| Formula | Space group | Case | Theory | Volume [Å³ per atom] | expt. |
|---|---|---|---|---|---|
| rutile SnO2 | - | +3% axial strain in the [001] direction | DFT-PBE | 12.7 | unstrained SnO2 (P42/mnm): volume 11.91 Å³/atom (diffraction) |
| AgBaF3 | Pm-3m, cubic | - | DFT-r2SCAN | 18.5 | - |
| Sb2GaPAs2 | Imm2 | - | PET-OMat-S (machine-learned potential) | 28.5 | - |
| RbNiCl3 | P63/mmc, hexagonal | - | DFT-r2SCAN | 24.9 | volume 24.74 Å³/atom (diffraction) |
| 2H-WS2 | P63/mmc, hexagonal | - | r²SCAN+rVV10 | 18.1 | volume 17.68 Å³/atom (diffraction) |
| Fe3Ni5 | Pmm2, orthorhombic | -0.5% isotropic strain within the (001) plane | PET-OMat-S (machine-learned potential) | 11.0 | - |
| Ti3MoSi3Ge | Pm, monoclinic | -2% axial strain in the [100] direction | DFT-r2SCAN | 14.6 | - |
| Co3Al4 | C2/m, monoclinic | - | DFT-PBE | 14.2 | - |
| Al4P2AsSb | R3m, rhombohedral | - | DFT-r2SCAN | 23.2 | - |
| VGe2Sb | R3m, rhombohedral | - | DFT (LDA) | 19.2 | - |
| TiV2NbO8 | Pmmm, orthorhombic | P = 10 GPa | SevenNet-0 (machine-learned potential) | 10.6 | - |
| TaSbO5 | P2/m | - | MACE-MPA-0 (machine-learned potential) | 14.2 | - |
| V4W4SnSi3 | P-43m | - | DFT-PBE | 18.0 | - |
| beta-PbF2 | - | -1.2% isotropic strain within the (001) plane | DFT-PBEsol | 16.5 | unstrained PbF2 (Fm-3m): volume 17.38 Å³/atom (diffraction) |
| rutile HfO2 | P42/mnm | at 6 GPa | WC | 12.1 | HfO2 (P21/c) at ambient pressure: volume 11.53 Å³/atom (diffraction) |
| YAl2Si2 | P-3m1, trigonal | +1.2% axial strain in the [1-100] direction | DFT-r2SCAN | 20.1 | unstrained YAl2Si2 (P-3m1): volume 20.06 Å³/atom (diffraction) |
| Pb2ZrTiO6 | P4/mmm, tetragonal | - | DFT-r2SCAN | 13.4 | - |
| ordered Cd0.5Zn0.5S | R3m, rhombohedral | - | DFT-PBE | 23.1 | - |
| AlB7N8 | P-6m2, hexagonal | P = 2 GPa | PET-OMAD-S+D3(BJ) (machine-learned potential) | 9.2 | - |
| Mo | Im-3m | at 10 GPa | MEAM (force field) | 15.0 | Mo (Im-3m) at ambient pressure: volume 15.59 Å³/atom (diffraction) |
| wurtzite Si0.5Ge0.5 | P63mc, hexagonal | +1.2% isotropic strain within the (0001) plane | DFT (LDA) | 21.0 | - |
| PbSnO3 | P4mm | - | rev-vdW-DF2 | 14.0 | PbSnO3 (Fd-3m): volume 15.39 Å³/atom (diffraction) |
| GeTi3O8 | R3m, rhombohedral | +1.2% isotropic strain within the (0001) plane | PET-OMAD-S (machine-learned potential) | 23.5 | - |
| CsCl-type CuZr | - | +2% isotropic strain within the (111) plane | DFT-PBEsol | 17.2 | - |
| ordered ZnS0.5Se0.5 | P-4m2, tetragonal | - | DFT-PBEsol | 20.7 | - |
| NiAs2 | Fm-3m, cubic | - | DFT-PBEsol | 16.1 | NiAs2 (Pnnm): volume 16.29 Å³/atom (diffraction) |
| TaAl2 | Cmmm, orthorhombic | - | MACE-MPA-0 (machine-learned potential) | 16.0 | - |
| NaBaZrBiO6 | P4/nmm, tetragonal | - | DFT-PBE | 14.9 | - |
| CuNiSeTe | R3m | at 12 GPa | DFT-PBEsol | 15.6 | - |
| ZrTe2 | P-3m1 | - | PBE+D3(BJ) | 28.4 | - |
| WO3 | P4/nmm | - | DFT (LDA) | 13.6 | volume 13.83 Å³/atom (diffraction) |
| VMoN2 | P-3m1 | +2.4% biaxial strain in the (0001) plane | MACE-MPA-0 (machine-learned potential) | 9.8 | - |